Computed values

PBEsol run on La2ScTiO6 in P4/mmm, tetragonal finished: ΔE_f = -3.4 eV/atom
r2SCAN run on Sc2Ge2S5, sheet finished: valence band maximum below the vacuum level = 6.2 eV
SevenNet-0+D3(BJ) (machine-learned potential) run on 15R-SiC finished: volume = 10 Å3/atom [experiment: SiC (P3m1): volume = 10.34 Å³/atom (diffraction)]
PBE+U run on BiMn3F12 in Im-3m, cubic finished: calculated gap between occupied and unoccupied bands at the sampled k-points (may overestimate the band gap, reported as 0 below 0.1 eV) = 0.00 eV
PET-OMat-S (machine-learned potential) run on ordered In0.4Ga0.6As0.6P0.4 in R3m, rhombohedral finished: elastic tensor component C44 = 30.40 GPa, Voigt-Reuss-Hill Poisson ratio ν_VRH = 0.254, empirical-model Hv = 5.207 GPa, longitudinal sound velocity v_l (polycrystalline) = 4.650 km/s, speed of sound (shear waves, polycrystal) = 2.669 km/s, θ_D^el = 302.3 K
SevenNet-l3i5 (machine-learned potential) run on VZrC2 in P4/nmm finished: ΔE_f = -0.5 eV/atom
LDA run on Cs2NaYCl6 in P4/mmm, tetragonal, P4/mmm atomic arrangement with 33% mixed pairs finished: E − E(Fm-3m ordering) = 78.61 meV/atom
LDA run on Li2N2S3O3 in C2 (remark: doubtful: the gap is so narrow that the bands may be inverted) finished: directionally averaged hole effective mass (harmonic mean) = 1.743 mₑ
PBEsol run on MnGa2S4 in I-4, tetragonal finished: ΔE_f = -0.6 eV/atom
LDA run on BN in Fmm2, at 2 GPa finished: frequency of the lowest Γ-point optical mode (negative values denote imaginary frequencies) = 742.2 cm⁻¹
PBEsol run on ordered PtSi0.25Ge0.75 in Pm, monoclinic, -0.5% (010) biaxial strain finished: distance from silicon to the furthest atom in its first coordination sphere = 2.620 Å, strain perpendicular to the (010) plane = 0.621 %
r2SCAN+D3(BJ) run on CaGa5 in F-43m, cubic, at p = 0.5 GPa finished: DOS at the Fermi level = 0.569 states/eV per atom
SevenNet-0 (machine-learned potential) run on Fe4Co5Ni in Cmmm, orthorhombic (remark: doubtful: it relaxed to a cell whose proportions differ from the given one's by over 8%) finished: volume = 11 Å3/atom
RPBE run on trigonal Te in P3121 (remark: doubtful: the gap is so narrow that the bands may be crossed or inverted) finished: calculated minimum direct band gap = 0.037 eV [experiment: band gap = 0.33 eV (hexagonal)]
CHGNet 0.3.0+D3(BJ) (machine-learned potential) run on cubic Sr2ZnMoO6, uniaxially strained by +2% along [001] finished: volume = 13 Å3/atom [experiment: unstrained Sr2ZnMoO6 (I4/m): volume = 12.46 Å³/atom (diffraction)]
PET-OMAD-S (machine-learned potential) run on Ru4Cu3Al3 in C2/m, monoclinic, +3% (001) biaxial strain finished: volume = 13 Å3/atom
r2SCAN run on SrHfSb2S2 in P4mm, tetragonal finished: a-axis lattice constant = 4.070 Å, lattice constant c = 8.833 Å, density ρ = 6.511 g/cm3, avg. NN distance r_NN = 2.751 Å
HSE06@PBE run on InS, nanosheet finished: calculated minimum direct band gap = 2.494 eV
PBE+U run on BaMnAsBi in I4/mmm finished: maximum spin magnetic moment on a single atom = 4.364 μ_B
PBEsol run on ordered Hg0.5Zn0.5S in Cm, monoclinic (remark: doubtful: it includes the strain energy of another functional's geometry) finished: ΔE_f = -0.5 eV/atom
r2SCAN run on TiNb2Mo5 in Cm, monoclinic, -0.8% (001) biaxial strain finished: a-axis lattice constant = 9.496 Å, lattice constant b = 4.470 Å, lattice constant c = 6.422 Å, density ρ = 9.224 g/cm3, avg. NN distance r_NN = 2.724 Å, shortest Nb nearest-neighbour distance = 2.709 Å
PBEsol run on Pt3IrSi4 in Cm finished: volume = 15 Å3/atom
PBEsol run on MgZn5S3Se3 in Pm, monoclinic finished: density ρ = 4.441 g/cm3, avg. NN distance r_NN = 2.368 Å, a-axis lattice constant = 6.786 Å, lattice constant b = 3.915 Å, lattice constant c = 9.631 Å, β angle of the conventional unit cell = 90.07 degrees
PET-OMat-S (machine-learned potential) run on PtFeNi2 in R3m, rhombohedral finished: ΔE_f = 0.0 eV/atom
PBE run on rocksalt ScN finished: calculated band gap = 0.0 eV [experiment: band gap = 0.9 eV]
HSEsol run on Sc2BN3 in P-3m1 finished: calculated band gap = 1.1 eV
PBEsol run on La2ScAlO6 in P4/mmm finished: directionally averaged hole effective mass (harmonic mean) = 0.744 mₑ
LDA run on ordered Ga0.5Al0.5Sb in Cm, monoclinic, uniaxially strained by -1.6% along [001] finished: volume = 28 Å3/atom
PBEsol run on Ba2RuTaO6 in P4/mmm, tetragonal finished: density ρ = 8.194 g/cm3, avg. NN distance r_NN = 2.152 Å, a-axis lattice constant = 4.055 Å, lattice constant c = 8.044 Å, ⟨d_NN⟩ (Ba site, 12-fold coordination) = 2.863 Å
PET-MAD-S 1.6 (machine-learned potential) run on WSe2, nanosheet, at the lattice parameters of PtSe2 finished: frequency of the lowest Γ-point optical mode (negative values denote imaginary frequencies) = 151.4 cm⁻¹
HSE06 run on Na3ScCl6 in P2_1/c, monoclinic finished: calculated band gap = 5.7 eV
PBE+U run on RbCrTe2O8 in P321, trigonal finished: ΔE_f = -1.6 eV/atom